Computed values

DFT (r2SCAN) run on monoclinic NbSnSe₂Te₂ (space group P2/m, monoclinic), (001)-plane biaxial strain: -4.5%, cell clamped out of plane finished: calculated band gap = 0.00 eV
hybrid DFT (HSE06) run on trigonal In₂AlN₃ (space group P3m1, trigonal) finished: calculated band gap = 1.02 eV
DFT (PBE) run on rhombohedral Ag₃Pd₃GaSb (space group R3m, rhombohedral) finished: formation energy = -0.13 eV per atom
DFT (PBEsol) run on monoclinic ordered PtSi₀.₂₅Sn₀.₇₅ (space group Pm, monoclinic) finished: density of states within about 0.2 eV of the Fermi level = 0.263 states/eV per atom
DFT (PBE) run on cubic Co₃AlB (space group Pm-3m, cubic) finished: volume = 10.7 Å³ per atom
DFT (PBE) run on Sc₂SeTe₂, two-dimensional (2D) nanosheet, uniaxial strain of +1% in the sheet plane, transverse to the shortest primitive vector finished: mean distance to the nearest neighbour = 2.796 Å, height between the outermost atoms = 6.676 Å, shortest distance from Se to its first shell of neighbours = 2.642 Å, longest distance from Se to its first shell of neighbours = 2.649 Å, transverse strain in the plane = -0.232 %
HSE06@PBE run on orthorhombic Ga₃PAsSb (space group Imm2, orthorhombic), ε_[001] = +2.4%, uniaxial finished: calculated smallest direct gap = 0.892 eV
PBE+U+SOC run on trigonal LiCuIBr (space group P3m1, trigonal) finished: bulk modulus = 24 GPa
DFT-LDA run on tetragonal niobium oxytrichloride (space group P4₂/mnm, tetragonal), at a pressure of 1.5 GPa finished: hole mass (harmonic mean over directions) = 1.159 m_e
SevenNet-0 (machine-learned potential) run on orthorhombic dicalcium ruthenate (space group Cmce, orthorhombic), ε_[010] = -0.75%, uniaxial finished: volume = 12.8 Å³ per atom [experiment: unstrained Ca2RuO4 (Pbca): volume = 12.69 Å³/atom (diffraction)]
DFT (PBE) run on rhombohedral ScGa₂AlO₆ (space group R3, rhombohedral) finished: elastic Debye temperature = 648.0 K
DFT (PBE) run on tetragonal CoCuAl₂ (space group P4/mmm, tetragonal), uniaxially strained by +1.5% along [100], zero transverse strain finished: net magnetic moment = 0.13 μB per atom
PET-OMAD-S+D3(BJ) (machine-learned potential) run on alpha-mercuric iodide (space group P4₂/nmc, tetragonal), ε_biax = +2.4% in the (001) plane finished: energy relative to the unstrained cell = 1.979 meV/atom, mean in-plane stress, positive in tension = 0.351 GPa
DFT-LDA run on orthorhombic ordered Ba₀.₅Sr₀.₅Zr₀.₅Hf₀.₅O₃ (space group Pmmm, orthorhombic), at a pressure of 7.5 GPa finished: volume = 13.3 Å³ per atom
DFT (r2SCAN) run on thortveitite-type magnesium pyroarsenate (space group C2/m, monoclinic), uniaxially strained by +2% along [100], zero transverse strain finished: mean electron effective mass = 0.41 electron masses
MACE-MPA-0 (machine-learned potential) run on Li3Ag3PAs (space group P3m1) finished: volume = 17.2 Å³ per atom